Computed values

Experiment gives Ca2N (R-3m) a bulk modulus of 45 GPa (synchrotron powder XRD in a diamond-anvil cell at room temperature). B3LYP, Reuss's bound, as under hydrostatic pressure predicts that Ca2N in R-3m has a B0 of 32 GPa.

When TiNiSb (F-43m) is measured, a = 5.872 Å (diffraction). r2SCAN+D3 predicts that half-Heusler TiNiSb has a cell parameter a of 5.876 angstrom.

In experiments on Na2S2 (P63/mmc), the formation enthalpy is -1.03 eV/atom (powder, 298.15 K, experimental value quoted from the National Bureau of Standards tables). vdW-DF-cx predicts that beta-Na2S2 has a ΔHf of -0.9 eV/atom.

RPBE predicts that Mn2Al3Si3O11(OH)3 in P21/m has a calculated Eg (direct) of 2.87 eV.

rVV10 gives ZrSiS in P4/nmm a longitudinal sound speed of 7.01 km s⁻¹, a vT of 4.20 km s⁻¹ and a Debye characteristic temperature of 529 K.

When K2Te (Fm-3m) is measured, a = 8.168 Å (antifluorite). r2SCAN0 gives K2Te in Fm-3m a cell parameter a of 8.164 angstrom.

In experiments on V3Si (Pm-3n), the Young's modulus is 213 GPa (ultrasonic), the Poisson's ratio is 0.298, the C11 is 233.6 GPa (A15, single crystal, 77 K) and the C12 is 151 GPa (A15, single crystal, 77 K). RPBE gives A15 V3Si in Pm-3n a modulus of elasticity in shear (isotropic) of 51.2 GPa, an effective isotropic Young modulus Y of 141 GPa, a ν_iso of 0.374, an elastic stiffness c11 of 234 GPa, an elastic stiffness c12 of 162 GPa and an elastic stiffness c13 of 162 GPa.

When Bi2O3 (P21/c) is measured, the formation enthalpy is -573.9 kJ/mol, or -1.19 eV/atom. RPBE predicts that α-Bi2O3 in P21/c has a ΔHf of -1.1 eV/atom.

Measurements on CaF2 (Fm-3m) find a static permittivity of 6.76 (at 0.1 MHz). PBE+D3 predicts that alpha-CaF2 has a static εr of 8.

r2SCAN+rVV10 predicts that CuAu-type NbIr has a ΔHf of -0.6 eV/atom.

When NdVO4 (I41/amd) is measured, the band gap is 3.72 eV (optical absorption). r2SCANh predicts that zircon-type NdVO4 (structure relaxed at the r²SCAN level) (remark: 4f levels left out) has a calculated energy gap of 4.2 eV.

AM05 gives ilmenite-type CoTiO3 a magnetization M of 0.6 Bohr magnetons per atom.

As measured, YbS (Fm-3m) has a zone-centre TO phonon of 203 cm⁻¹ (77 K, IR). vdW-DF3-opt2 gives NaCl-type YbS (remark: without LO-TO splitting) a highest phonon wavenumber at q = 0 (without LO–TO splitting) of 233 cm⁻¹.

PBE+D3 predicts that Zn2MoO4(TeO3) in P21 (remark: D3 may have made this false) has a calculated energy gap of 3.4 eV.

When MgO (Fm-3m) is measured, the volume is 9.44 Å³/atom (diffraction). BEEF-vdW gives MgO a volume per atom of 10 Å3/atom.

In experiments on ZrRu (Pm-3m), a = 3.253 Å (diffraction). r2SCAN-L predicts that CsCl-type ZrRu has a cell parameter a of 3.270 angstrom.

When ZrCl2 (phase not stated) is measured, the formation enthalpy is -502 kJ/mol (298.15 K). PBEsol predicts that 3R-ZrCl2 has a ΔHf of -1.8 eV/atom.

In experiments on Mo5Si3 (I4/mcm), the formation enthalpy is -285 kJ/mol (298 K). MS2 predicts that D8m Mo5Si3 has a ΔHf of -0.3 eV/atom.

Experimentally, Ca4LaO(BO3)3 (Cm) has a volume of 13.01 Å³/atom (diffraction). r2SCAN+D3 predicts that Ca4LaO(BO3)3 in Cm has a volume per atom of 13 Å3/atom.

Measurements on CdF2 (Fm-3m) find a bulk modulus of 106 GPa. RPA gives fluorite CdF2 (structure relaxed at the r²SCAN level) a B0 of 118 GPa.

vdW-DF-cx predicts that Tl2Cu2SnS4 in Ibam has a ΔHf of -0.3 eV/atom.

Experiment gives Nd4InSbS9 (P43212) a = 10.072, c = 27.829 Å (293 K, diffraction). r2SCAN0 predicts that Nd4InSbS9 in P43212 has a cell parameter a of 10.193 angstrom and a unit-cell edge length c of 27.948 angstrom.

Experimentally, Cs2MgGe3Se8 (P212121) has a = 7.663, b = 12.724, c = 17.772 Å (293 K, diffraction, on the paper's own axes). r2SCAN0 gives Cs2MgGe3Se8 in P212121 a cell parameter a of 7.722 angstrom, a b-axis lattice constant of 13.253 angstrom and a unit-cell edge length c of 17.834 angstrom.

Measurements on Na3MoO4Cl (P4/nmm) find a = 7.494, c = 5.341 Å (296 K, diffraction). PBEsol gives Na3MoO4Cl in P4/nmm a cell parameter a of 7.482 angstrom and a unit-cell edge length c of 5.316 angstrom.